First-principles data

- rhombohedral W2TaB6 (R-3m): r²SCAN volume 8.9 Å³/atom
- Cu3Au-type Pt3V, +2% uniaxial strain along [111]: PET-OMat-S (machine-learned potential) volume 15.2 Å³/atom [experiment: unstrained Pt3V (Pm-3m): volume 14.59 Å³/atom (diffraction)]
- GeNbSi2C3Sn (Cm): GGA-PBEsol volume 15.1 Å³/atom
- monoclinic Sn2Pb3HgTe6 (C2/m): PET-OMAD-S (machine-learned potential) volume 31.5 Å³/atom